{"compound": "As4S3Se3", "space_group": "Cm", "system": "freestanding sheet, 2-layer", "method": "HSE06@PBE", "remark": "doubtful", "ionisation energy [eV]": 5.64}
{"compound": "Y4CdAs4S", "space_group": "R3m", "system": "(11-20) slab, slab thickness = 9.0 Å", "method": "DFT (PBE)", "ionisation energy [eV]": 4.46}
{"compound": "TiO2", "space_group": "Pnma", "system": "(001) slab, slab thickness = 18.1 Å", "experiment": "TiO2 (P42/mnm): ionisation energy 7.57 eV (single crystal, (001) face, UPS work function plus XPS valence-band edge)", "method": "PBEsol+U", "ionisation energy [eV]": 6.19}
{"compound": "SiGe", "space_group": "R-3m", "system": "(11-20) slab, H-capped slab of thickness 3.9 Å", "method": "DFT (LDA)", "ionisation energy [eV]": 5.12}
{"compound": "LaAsO3", "space_group": "P21/m", "system": "(001) surface, 6.1 Å film", "method": "BLYP", "ionisation energy [eV]": 4.69}
{"compound": "Ga3AlP2As2", "space_group": "Cm", "system": "(010) slab, slab thickness = 7.9 Å", "method": "DFT (PBEsol)", "ionisation energy [eV]": 5.26}
{"compound": "wurtzite ZnS", "space_group": "P6_3mc", "system": "(10-10) slab, slab thickness = 13.1 Å", "experiment": "ZnS (phase not stated): ionisation energy 7.5 eV (photothreshold)", "method": "DFT (PBEsol)", "ionisation energy [eV]": 5.97}
{"compound": "1T-SnSe2", "space_group": "P-3m1", "system": "sheet, 2 layers", "method": "PBE+rVV10L", "ionisation energy [eV]": 5.96}
{"compound": "InGa2As3", "space_group": "Cmc21", "system": "(010) surface, 7.1 Å film", "method": "DFT (r2SCAN)", "ionisation energy [eV]": 5.17}
{"compound": "SnGeO4", "space_group": "Cmmm", "system": "(010) slab, slab thickness = 6.6 Å", "method": "hybrid DFT (HSE06)", "ionisation energy [eV]": 8.90}
{"compound": "SnSb2Te4", "space_group": "R-3m", "system": "freestanding sheet, 2-layer", "method": "DFT (LDA)", "ionisation energy [eV]": 4.78}
{"compound": "diamond cubic Si", "system": "(001) slab, H-capped slab of thickness 9.5 Å", "method": "DFT (PBEsol)", "ionisation energy [eV]": 5.06}